Calculated properties

V_Cl× in RbSnCl2I in P-1, no. 2 (supercell size: 30 atoms, reference: pure elements) was studied in GGA-PBEsol, where its formation energy equals 2.59 eV. Within TM, VCrMoMn3 in I4/mmm, no. 139 (remark: doubtful) is found to have a magnetic moment of 0.35 μB per atom. Within GGA-PBEsol, Lu substituting for Ir (site 1 of 2) in FeIr3 in P4/mmm (1 in 24) is found to have a substitution energy of -0.35 eV. the (100) Nb6MoCr surface in I4/mmm, no. 139 (film 11.3 angstroms in thickness) was studied in DFT-LDA, where its density of states within about 0.2 eV of the Fermi level equals 1.108 states/eV per atom. Within DFT-LDA, a nanosheet of α-SnO (layer count 3) is found to have an electron affinity of 4.03 eV. Measurements on SnO (P4/nmm) find an electron affinity of 3.8 eV (printed film about 4 nm thick, UPS). BaRu2O6 in Pbam, no. 55 was studied in HSE06 hybrid DFT, where its density of states within about 0.4 eV of the Fermi level equals 0.484 states/eV per atom. Within HSE06 hybrid DFT, the (100) NaAgN2O4 surface in Fdd2, no. 43 (film 3.8 angstroms in thickness) is found to have an ionization energy of 6.74 eV. Within r2SCAN meta-GGA, Be4Si3GeP2Sb2As4 in P1, no. 1 (remark: doubtful: the gap is so narrow that the bands may be inverted) is found to have a hole mass (harmonic mean over directions) of 0.233 m_e. epsilon-W2C was studied in HSEsol, where its calculated band gap equals 0.00 eV. Measurements on W2C (hexagonal) find a band gap of 0 eV (a metal, no gap). Within HSE06 hybrid DFT, Sn substituting for Sb (site 2 of 2) in InAl4P3Sb2 in Cm (1 in 6) is found to have a calculated widest gap near the Fermi level of 0.794 eV and a calculated gap between filled and empty levels of 0.000 eV. VMo4Ir5 in P4/mmm, no. 123 was studied in r2SCAN meta-GGA, where its formation energy equals -0.36 eV per atom. the (100) BiAlO3 surface in Pnma, no. 62 (film 8.1 angstroms in thickness) was studied in GGA-PBEsol, where its calculated smallest direct gap equals 2.590 eV. Within rMS-RPBEl, N_C in Nb4AuSiC2 in P-6m2, no. 187 (1 out of 8) is found to have a density of states within about 0.4 eV of the Fermi level of 0.468 states/eV per atom. Au substituting for Mg in Mg2V2O7 in C2/c (1 in 8) was studied in PBEsol+U, where its net spin moment of the cell equals 1 μB and its largest spin moment on one atom equals 0.439 μB. Sb substituting for Se (site 1 of 2) in MgCd7Se3Te5 in Cm (1 in 6) was studied in r2SCAN meta-GGA, where its substitution energy equals 2.33 eV. Ga substituting for Al (site 2 of 3) in InAl3P3As in P1 (1 in 12) was studied in HSE06 hybrid DFT (remark: doubtful: it includes the strain energy of another functional's geometry), where its substitution energy equals 0.41 eV. Within rVV10, CuBiS2 in R-3m, no. 166 is found to have a calculated smallest direct gap of 1.268 eV. As measured, CuBiS2 (Pnma) has a band gap of 1.65 eV (approximate value). BaPd8P2 in C2/m, no. 12 was studied in GGA-PBEsol, where its volume equals 16.2 Å³ per atom. the (110) La4Pd2Sn5 surface in C2/m, no. 12 (film 8.6 angstroms in thickness) was studied in r2SCAN meta-GGA, where its surface energy equals 1.08 J/m². Rh2ZnIn5 in P42/m was studied in PET-OMAD-S (machine-learned potential), where its elastic constant C44 equals 52.67 GPa, its Poisson's ratio (Hill average) equals 0.303, its longitudinal speed of sound in a polycrystal equals 4.207 km/s, its transverse speed of sound in a polycrystal equals 2.235 km/s and its elastic Debye temperature equals 269.5 K. Within GGA-PBEsol, the (10-10) TaCrAlC surface in P63mc, no. 186 (film 10.3 angstroms in thickness) is found to have a magnetic moment of 0.12 μB per atom. the (100) KSnH surface in Ama2, no. 40 (film 9.3 angstroms in thickness) was studied in GGA-PBEsol, where its surface energy equals 0.45 J/m². Within HSE06 hybrid DFT, Fe5Ni7 in C2/m is found to have a density of states within about 0.4 eV of the Fermi level of 0.358 states/eV per atom. Sc_Ca in Ca2IrPd3Sn4 in P-4m2, no. 115 (1 out of 8) was studied in r2SCAN meta-GGA, where its density of states within about 0.4 eV of the Fermi level equals 0.446 states/eV per atom. Within HSE06 hybrid DFT, Bi substituting for Co in Co4B6O13 in I-43m (1 in 8) (remark: not the ground state; doubtful: it includes the strain energy of another functional's geometry) is found to have a substitution energy of 4.17 eV. Within DFT-LDA, the (110) surface of Mg2Sc3Cu in P4/mmm (4.6 Å film) is found to have a work function of 3.49 eV. TaMoN in P4/nmm, no. 129 was studied in r2SCAN meta-GGA, where its volume equals 12.4 Å³ per atom. Experiment gives TaMoN (P4/nmm) a volume of 12.34 Å³/atom (diffraction). Li substituting for V (12-fold site) in V5Se4 in I4/m (1 in 15) was studied in GGA-PBEsol, where its lattice constant a equals 9.157 Å, its lattice constant c equals 3.294 Å, its mean distance from the doped site to its 12 nearest neighbours equals 2.668 Å and its change in volume per atom equals 0.094 %. Within HSE06 hybrid DFT, TaIrZn2 in I-4m2, no. 119 (remark: doubtful: it includes the strain energy of another functional's geometry) is found to have a formation energy of -0.37 eV per atom. Within r2SCAN+SOC, the (10-10) surface of SrAu2Cu in R-3m (6.4 Å film) is found to have a work function of 3.71 eV. Within HSE12s, a neutral Sn vacancy in SnMoSe4 in Cm (36-atom cell) is found to have a density of states within about 0.4 eV of the Fermi level of 0.379 states/eV per atom. Within r2SCAN meta-GGA, Si_O in rock-salt BaO in Fm-3m, no. 225 (1 out of 27) is found to have a substitution energy of 8.54 eV.